Simulation summary

| Crystal | Space group | Case | Functional | Remark | Result | experiment |
|---|---|---|---|---|---|---|
| W2MoSi6 | C222 | -1.5% uniaxial strain along [001] | HSE | - | theoretical band gap 0.3 eV | - |
| Pb3ZrO5 | I4/mcm | at 1.5 GPa | SevenNet-l3i5 (machine-learned potential) | - | volume 17 Å³ per atom | - |
| BaCaLuAsO6 | P42/mmc | - | PET-OMat-S (machine-learned potential) | - | volume 13 Å³ per atom | - |
| InGaAl4Sb6 | P3m1 | - | GGA-PBEsol | doubtful: the gap is so narrow that the bands may be inverted | hole mass (harmonic mean over directions) 0.128 m_e | - |
| rhombohedral Sc3GaN4 | R-3m | - | LDA (VWN) | - | hole mass (harmonic mean over directions) 0.690 m_e | - |
| As8Te9 | R-3m | - | PBE+D3(BJ) | - | density of states within about 0.4 eV of the Fermi level 0.182 states/eV per atom | - |
| monoclinic CdPbSi2O7 | C2 | - | revPBE | - | hole mass (harmonic mean over directions) 1.899 m_e | - |
| trigonal Au4CoAgSn6 | P3m1 | - | GGA-PBEsol | - | density of states within about 0.4 eV of the Fermi level 0.443 states/eV per atom | - |
| rhombohedral InGaAl2O6 | R3 | ε_biax = -1.2% in the (0001) plane | PBE0@PBE | - | theoretical band gap 5.5 eV | - |
| trigonal MgHg3S2Te2 | P3m1 | - | PBE+D3(BJ) | - | volume 30 Å³ per atom | - |
| hexagonal PbGe | P63/mmc | - | GGA-PBE | - | density of states within about 0.2 eV of the Fermi level 0.505 states/eV per atom; mean Fermi velocity 10.81 10⁵ m/s | - |
| trigonal InGaN2 | P3m1 | ε_biax = +1% in the (0001) plane | PBE+D3(BJ) | - | theoretical band gap 0.3 eV | In0.5Ga0.5N (alloy, wurtzite, P63mc): band gap 1.75 eV (film, 295 K, optical absorption) |
| trigonal MnCo2 | P-3m1 | at p = 2.5 GPa | PET-OMAD-S (machine-learned potential) | - | volume 10 Å³ per atom | - |
| cubic MoC | Fm-3m | at 3 GPa | GGA-PBEsol | - | lattice constant a 4.317 Å; density 8.911 g/cm³; mean distance to the nearest neighbour 2.159 Å; mean distance from the Mo site to its 6 nearest neighbours 2.159 Å | MoC (fcc, Fm-3m) at ambient pressure: a = 4.281 Å, density 9.15 g/cm³ |
| HfSTe | - | nanosheet, in-plane strain: +2.25%, biaxial | PET-MAD-S 1.6+D3(BJ) (machine-learned potential) | - | lowest optical phonon at the zone centre (negative if imaginary) 66.05 cm⁻¹ | - |
| cubic ferrous oxide (FeO) | Fm-3m | - | LDA | - | density of states within about 0.2 eV of the Fermi level 0.674 states/eV per atom; mean Fermi velocity 3.103 10⁵ m/s; spin polarisation near the Fermi level -94.02 %; largest spin moment on one atom 3.420 μB | ordered moment 4.03 μB (for Fe, for the composition Fe₀.₉₉O, at 8 K, by neutron diffraction, on a powder) |
| Cd2SnMgO4 | P4mm | at 2.5 GPa | GGA-PBE | - | lattice constant a 3.966 Å; lattice constant c 7.307 Å; density 6.239 g/cm³; mean distance to the nearest neighbour 2.137 Å; shortest distance from Cd to its first shell of neighbours 2.280 Å; longest distance from Cd to its first shell of neighbours 2.299 Å | - |
| orthorhombic BaPbRu2O6 | Imm2 | - | MACE-MPA-0 (machine-learned potential) | - | lowest optical phonon at the zone centre (negative if imaginary) 17.48 cm⁻¹ | - |
| rhombohedral MnFe2Ge | R-3m | ε_biax = -1.5% in the (0001) plane | SevenNet-0 (machine-learned potential) | - | volume 11 Å³ per atom | - |
| monoclinic In3GaAlSb5 | Cm | - | GGA-PBE | - | volume 34 Å³ per atom | - |
| orthorhombic HfTa5Ti4Si6 | Amm2 | - | GGA-PBEsol | - | density of states within about 0.4 eV of the Fermi level 0.665 states/eV per atom | - |
| trigonal MgHgSe2 | P3m1 | [1-100] axis strained uniaxially by -0.75% | vdW-DF-cx | - | lowest optical phonon at the zone centre (negative if imaginary) 33.37 cm⁻¹ | - |
| orthorhombic vanadium(V) oxide | Pmmn | biaxially strained by -3.6% in the (001) plane, cell otherwise fixed | MACE-MPA-0+D3(BJ) (machine-learned potential) | - | energy relative to the unstrained cell 30.29 meV/atom; mean in-plane stress, positive in tension -10.76 GPa | - |
| Pb2TiZrO6 | P4/mmm | - | LDA | - | theoretical smallest direct gap 2.158 eV | - |
| rhombohedral HfTi2Nb2N5 | R-3m | - | PET-MAD-S 1.6 (machine-learned potential) | - | bulk modulus 242 GPa | - |
| rhombohedral HgZnTe2 | R3m | - | Stillinger-Weber (force field) | - | volume 31 Å³ per atom | - |
| tetragonal TiZrN2 | P4/mmm | at p = 2 GPa | GGA-PBE | - | change in volume -0.768 % | - |
| rhombohedral Mn2ZrTiO6 | R3 | - | mBJ | not the ground state | net magnetic moment 1.0 μB per atom | - |
| Ga3Al3PSb5 | P3m1 | - | PET-OMAD-S (machine-learned potential) | - | lowest optical phonon at the zone centre (negative if imaginary) 29.41 cm⁻¹ | - |
| tetragonal Mo9PtCoCu | P4mm | - | GGA-PBEsol | - | net magnetic moment 0.0 μB per atom | - |
| orthorhombic Pb2ZrSnO6 | Pmm2 | - | GGA-PBEsol | - | volume 14 Å³ per atom | - |
| trigonal AgAl2NbCo8 | P3m1 | - | GGA-PBEsol | - | volume 12 Å³ per atom | - |